1. GdPb2Sn3 in P-421m: PBE+U unit-cell parameter a 6.159 angstrom, unit-cell parameter c 13.38 angstrom
2. SnSi3O8 in P1, on the lattice of Si3GeO8: r²SCAN (remark: doubtful) hole effective mass (harmonic mean over directions) 3.622 m₀
3. orthorhombic tungsten diphosphide, +2.4% uniaxial strain along [100]: LDA volume 14.5 Å^3/atom [lab value: unstrained WP2 (Cmc21): volume 14.64 Å³/atom (diffraction)]
4. Ti2MoN3 in Immm, at 12 GPa: r²SCAN volume 9.4 Å^3/atom
5. InSc3O6 in Cm, +3.6% biaxial strain in the (010) plane: PBEsol electron effective mass 0.57 m₀
6. C16 Zr2Ni, +3% biaxial strain in the (001) plane: r²SCAN electronic density of states near the Fermi level (within about 0.2 eV) 1.065 states/eV per atom, strain energy per atom 19.34 meV per atom, mean in-plane stress (negative in compression) 5.473 GPa
7. P2SeS2, sheet: HSE06 conduction band minimum below the vacuum level 3.31 eV
8. Cs2HgS2 in Pbam, +2.4% biaxial strain in the (010) plane: PBEsol unit-cell parameter a 8.108 angstrom, b 9.890 angstrom, unit-cell parameter c 4.632 angstrom, volumetric mass density 4.743 g/cc, average nearest-neighbour interatomic distance 2.817 angstrom, minimum first-shell distance around Cs 3.570 angstrom
9. PdNiGeSi in Pmc21: LDA electronic density of states near the Fermi level (within about 0.2 eV) 0.246 states/eV per atom
10. Nd3FeGaSe7 in P63: PBE heat of formation -1.59 eV per atom
11. CoPd2Si6 in P-3m1: PET-OMat-S (machine-learned potential) (remark: without LO-TO splitting) highest phonon wavenumber at q = 0 (without LO–TO splitting) 367 cm-1
12. LiBaGaF6 in P-31c, +0.5% uniaxial strain along [0001]: PBE average Poisson strain -0.165 %
13. TaSnSe4 in P2/m: PBE+D3(BJ) heat of formation -0.54 eV per atom
14. L12 MgAg3: PBE+SOC electronic density of states near the Fermi level (within about 0.2 eV) 0.298 states/eV per atom, Fermi velocity averaged over the Fermi surface 11.94 10⁵ m/s
15. ZrGe2SiO8 in C2, +1.5% biaxial strain in the (001) plane: rigid-ion Morse (force field) strain energy per atom 0.577 meV per atom, mean in-plane stress (negative in compression) 0.350 GPa
16. HfTaS2Se2 in Pm, +3% biaxial strain in the (100) plane: PBE+D3(BJ) maximum distance from Se to its first-shell neighbors 2.688 angstrom, out-of-plane strain normal to (100) -1.176 %
17. Sr2ZrRuO6 in I4/m, +3% biaxial strain in the (001) plane: PBEsol electronic density of states near the Fermi level (within about 0.2 eV) 0.271 states/eV per atom, spin polarization near the Fermi level -93.89 %, max. atomic spin moment m_s 1.048 Bohr magnetons, strain energy per atom 22.39 meV per atom, mean in-plane stress (negative in compression) 9.077 GPa
18. Cd5Mg2S7 in R3m: PBEsol heat of formation -0.84 eV per atom
19. δ-molybdenum mononitride in P63mc, +2.4% biaxial strain in the (0001) plane: PBE calculated bandgap 0.00 eV [lab value: unstrained MoN (P63mc): band gap 0 eV (a metal, no gap)]
20. Sr3Ti2PbO9 in P4/mmm: LDA volume 12.6 Å^3/atom
21. VW3S7Se in P3m1: rev-vdW-DF2 heat of formation -0.93 eV per atom
22. TaNb2AsO10 in Pm, -3% uniaxial strain along [010], other dimensions held: SCAN electron effective mass 0.77 m₀
23. ZrNb3C2N2 in Pm, on the lattice of TaNb3C2N2: PBE calculated bandgap 0.00 eV
24. α-titanium in P63/mmc, +1.5% uniaxial strain along [0001]: EAM (force field) strain energy per atom 1.633 meV per atom, uniaxial stress σ (positive in tension) 1.913 GPa
25. CaH2O2, 2D sheet, -1.5% biaxial strain in its plane: r²SCAN conduction band minimum below the vacuum level 0.73 eV
26. tungsten mononitride (WN) in P-6m2, on the lattice of TaN: LDA electronic density of states near the Fermi level (within about 0.2 eV) 0.512 states/eV per atom, Fermi velocity averaged over the Fermi surface 6.944 10⁵ m/s
27. cubic trivanadium silicide: PBEsol lowest zone-center optical phonon frequency (negative if imaginary) 94.57 cm-1
28. ordered Sc0.8Al0.2N in Immm, +4.5% biaxial strain in the (001) plane, other dimensions held: PBEsol strain energy per atom 65.53 meV per atom, mean in-plane stress (negative in compression) 20.11 GPa
29. W3CrO12 in P4/mmm, on the lattice of W3MoO12: LAK (remark: doubtful) electronic density of states near the Fermi level (within about 0.4 eV) 0.308 states/eV per atom
30. Ti2NbVO8 in Immm: WC net magnetization 0.17 μ_B/atom
31. NaCl in Fm-3m, on the lattice of NaBr: PBE average nearest-neighbour interatomic distance 3.018 angstrom, mean distance d_avg of the 6 nearest atoms from the Cl site 3.018 angstrom
32. ZrTiSi2 in Pmmm: PET-OMAD-S (machine-learned potential) (remark: without LO-TO splitting) highest phonon wavenumber at q = 0 (without LO–TO splitting) 367 cm-1